{"formula": "defect chalcopyrite cadmium indium telluride", "case": "structure relaxed with r2SCAN+rVV10", "measured": "band gap = 1.2 eV (295 K, photocurrent spectroscopy)", "xc": "LC-ωPBE", "calculated band gap [eV]": 5.92}
{"formula": "FO5PbSeV", "sg": "Pbca", "measured": "FO5PbSeV (orthorhombic): band gap = 2.69 eV", "xc": "HSE06, corrected for spin-orbit coupling", "calculated band gap [eV]": 4.23}
{"formula": "InRbS2", "sg": "C2/c", "case": "structure relaxed with r2SCAN+rVV10", "xc": "TASK", "calculated band gap [eV]": 3.84}
{"formula": "defect chalcopyrite zinc thiogallate", "case": "using the r²SCAN-relaxed structure", "xc": "QSGW with the vertex", "calculated band gap [eV]": 4.12}